Calculated properties

| Formula | Symmetry | experiment | Theory | Result |
|---|---|---|---|---|
| Li2CdSnS4 | I-4, No. 82 | Li2CdSnS4 (Pmn21): band gap = 3.26 eV (powder, diffuse reflectance) | HSEsol | calculated least direct gap 3.20 eV; density 3.48 g/cm³; energy above competing phases 5 meV/atom |
| Cu2IO6 | P2/m, No. 10 | - | r2SCAN+rVV10 | calculated least direct gap 0.60 eV |
| FrTaCl6 | C2/c, No. 15 | - | rev-vdW-DF2 | calculated least direct gap 2.79 eV |
| Ba2GdBiO6 | R-3, No. 148 | - | PBE | calculated least direct gap 1.95 eV |
| Pd3IBr5 | P1 | - | HSE06+D3 | calculated least direct gap 1.65 eV; density 5.81 g/cm³; energy above competing phases 56 meV/atom |
| Cs2O2 | Immm | - | HSE06 | calculated least direct gap 3.20 eV |
| Cs3Sn3SiCl13 | R3, No. 146 | - | HSEsol | calculated least direct gap 4.53 eV; calculated band gap with spin-orbit coupling 4.40 eV; density 2.71 g/cm³; energy above competing phases 39 meV/atom |
| AgBeP | P4/nmm, No. 129 | - | HSEsol | calculated least direct gap 1.90 eV; density 5.57 g/cm³; energy above competing phases 121 meV/atom |
| SrLa2Si2O8 | R-3m, No. 166 | - | HSE06 | calculated least direct gap 5.50 eV |
| TlPt2Se3 | R-3m | - | HSE06 | calculated least direct gap 1.49 eV |
| KLi(OCN)2 | C2/m, No. 12 | - | HSE06 | calculated least direct gap 5.93 eV |
| LuAgOSe | Pmn21 | - | HSE06 | calculated least direct gap 2.06 eV |